Na8Se3S in Pm-3m by DFT-r2SCAN → formation energy from the elements -1.26 eV/atom
LaCuSiS4 in I-4 by DFT-r2SCAN → volumetric mass density 3.93 g/cm³, energy above the lowest-energy combination of other phases 36 meV atom⁻¹, atomisation energy per atom 4.79 eV/atom
NaRh2H7 (sodium rhodium hydride) in I4/mmm by DFT-r2SCAN → formation energy from the elements -0.04 eV/atom
AgAuPS3 in C2 by r2SCAN+D4 → formation energy from the elements -0.16 eV/atom
CrSiP2N6 in C2/c by DFT-r2SCAN → volumetric mass density 3.96 g/cm³, energy above the lowest-energy combination of other phases 90 meV atom⁻¹, atomisation energy per atom 4.97 eV/atom
ordered ZrMoI2.5Cl4.5 in P1 by r2SCAN+U → max. atomic moment 2.16 μ_B, volume magnetization μ_0M 0.00 T, energy change from FM to the most stable non-FM ordering -109 meV per magnetic atom
KCuMn3Se4 in Cmme by DFT-r2SCAN → E_AFM − E_FM at the same geometry -421.1 meV per magnetic atom, change in E_AFM − E_FM per 1% volume expansion 6.36 meV per magnetic atom, ratio of local moment magnitudes in the ferromagnetic state to those in the antiferromagnetic state 1.06
Rb2PbF6 (rubidium lead fluoride) in Fm-3m by DFT-HSE06 → calculated minimum direct energy gap 5.62 eV
NaTbSe2 (sodium terbium selenide) in R-3m by r2SCAN+rVV10 → formation energy from the elements -2.00 eV/atom
LiTiVO4 in Imma by a test of r2SCAN+U's magnetic order (no splitting calculated) → average altermagnetic splitting ⟨ΔE⟩ from HSE06 0.000 eV
CsLaCdTe3 (cesium lanthanum cadmium telluride) in Cmcm by DFT-r2SCAN → atomic volume 41.0 Å³ per atom; vs measured: volume 39.28 Å³/atom (293 K, diffraction)
Na3Cu8Se8 in P4/mmm, temperature: 800 by PET-MAD, by classical dynamics at 300 K → linear thermal expansion coefficient at room temperature from molecular dynamics with a universal interatomic potential 28.9 ×10⁻⁶ K⁻¹
CaMgZnAs2 in P2/m by DFT-r2SCAN → net magnetization 0.00 μB/atom
Sc-Zr-Cr compound ScZrCr4 in P-3m1 by DFT-r2SCAN → net magnetization 0.00 μB/atom
KNbSe2 (potassium niobium selenide) in P6_3/mmc by r2SCAN+rVV10 → net magnetization 0.00 μB/atom
MgSnN2 (magnesium tin nitride) in P4/mmm, ISPIN = 1 by DFT-r2SCAN → calculated VBM–CBM gap 0.00 eV; vs measured: MgSnN2 (alloy, Fm-3m): band gap 2.3 eV
SrCdHf2O6 (strontium cadmium hafnium oxide) in Imm2 by r2SCAN+rVV10 → volumetric mass density 8.33 g/cm³, energy above the lowest-energy combination of other phases 38 meV atom⁻¹, atomisation energy per atom 6.62 eV/atom
ScCoGe2 (scandium cobalt germanide) in Immm by DFT-PBE → net magnetization 0.00 μB/atom
LaOsGe (lanthanum osmium germanide) in P4/nmm by DFT-r2SCAN → atomic volume 22.3 Å³ per atom
Fe-Be compound FeBe2 in Fd-3m by DFT-r2SCAN → formation energy from the elements -0.23 eV/atom
Na5Mn5P4N in P-1 by DFT-r2SCAN → max. atomic moment 3.73 μ_B, volume magnetization μ_0M 0.00 T
KFeAs2 (potassium iron arsenide) in P2_1/m by DFT-PBE → calculated VBM–CBM gap 0.00 eV
CsGaCl4 (cesium gallium chloride) in P2_1/m by optB86b-vdW → atomic volume 30.8 Å³ per atom; vs measured: CsGaCl4 (Pnma): volume 31.91 Å³/atom (diffraction)
Rb2MnVF6 (rubidium manganese vanadium fluoride) in P-6m2 by r2SCAN+U → volumetric mass density 4.10 g/cm³
Ta3Ge2 in P4/mbm by DFT-r2SCAN → volumetric mass density 13.87 g/cm³, atomisation energy per atom 6.65 eV/atom, N(E_F) 0.53 per eV per atom
Pb2MnI6 in R-3m by r2SCAN+rVV10 → atomic volume 39.0 Å³ per atom
Zn2P2Se6 in R-3 by r2SCANh → net magnetization 0.00 μB/atom
Ca2MgMn6P6 in R-3 by r2SCAN+rVV10 → atomic volume 18.6 Å³ per atom
CsVF3 in R-3m by r2SCAN+U → atomic volume 17.2 Å³ per atom
LiNi4FeF12 (lithium nickel iron fluoride) in I4_1md by r2SCAN+U → calculated VBM–CBM gap 2.60 eV
GdCo2Cu3 in P6/mmm by DFT-r2SCAN → volumetric mass density 9.06 g/cm³, energy above the lowest-energy combination of other phases 155 meV atom⁻¹, atomisation energy per atom 4.17 eV/atom, N(E_F) 0.84 per eV per atom
NaLaTiO4 (sodium lanthanum titanium oxide) in Ama2 by DFT-r2SCAN → formation energy from the elements -3.18 eV/atom